First-principles data

Ba9Ge3N10 (space group P63/m, no. 176) (compare: mixture) was studied in LDA against the same mixture relaxed again, where its LDA decomposition energy (compound minus competing-phase mixture) equals 76 meV per atom.
In5Ga2AlAs8 (space group P-4) was studied in HSE06, where its heat of formation equals -0.40 eV atom⁻¹.
A (10-10)-oriented surface of Ag3F2 (space group P63/mmc, no. 194) was studied in the study of adsorption in HSE06+D4 (starting from r2SCAN+rVV10's structures), where its H adsorption energy (HSE06+D4) equals -0.46 eV.
Within r2SCAN, a (211)-oriented surface of Nb4WReB4 (space group P4/m, no. 83) is found to have a specific surface energy of 3.33 J m-2.
CsScGaThTe2 (space group P3m1, no. 156) was studied in r2SCAN, where its atomic volume equals 34.4 A^3/atom.
Pd6SiSb (space group Pmc21) was studied in r2SCAN, where its heat of formation equals -0.46 eV atom⁻¹.
Within HSE06, Ba5Ru2O9(O2) (space group C2/c) is found to have a computed band gap of 2.72 eV.
Within r2SCAN+rVV10, VF5 (space group R3c, no. 161) is found to have an atomic volume of 22.3 A^3/atom. In experiments on VF5 (Pnma), the volume is 14.16 Å³/atom (diffraction).
Within r2SCAN, Mo2Os2N (space group P63/mmc, no. 194) is found to have a compression modulus of 371 GPa.
Within r2SCAN, L10 MnGa (space group P4/mmm) is found to have a modulus of rigidity (G) of 67 GPa and a Young modulus of 165 GPa.
Within r2SCAN, a (0001)-oriented surface of Sb3Se2 (space group R-3m, no. 166) (remark: on the Se side of (0001), next to Se) is found to have an energy barrier for H2 dissociation from the molecularly adsorbed state (r²SCAN) of 0.90 eV, a ΔE‡_diss from H2(g) (r²SCAN) of 0.79 eV, a r2SCAN dissociative adsorption energy of H2 (adjacent fragments) of -0.25 eV and a DFT-r2SCAN transition-state energy for bond cleavage in H2 of 0.79 eV.
Within r2SCAN+rVV10, Zn5In4As4Te5 (space group Imm2) is found to have an atomic volume of 28.1 A^3/atom.
Within r2SCAN, Hf9Si8N16 (space group P31m, no. 157) is found to have a net magnetic moment μ of 0.00 μB per atom.
A neutral Ni vacancy in TaNiPt (space group Ama2) was studied in r2SCAN, where its net moment change per monovacancy (ΔM_vac) equals 0.00 Bohr magnetons.
ScBO3 (space group Cmcm) was studied in r2SCAN, where its atomic volume equals 9.5 A^3/atom. In the lab, ScBO3 (R-3c) shows a volume of 9.93 Å³/atom (diffraction).
Within PBEsol, TiVSi (space group P-62m) is found to have a heat of formation of -0.64 eV atom⁻¹.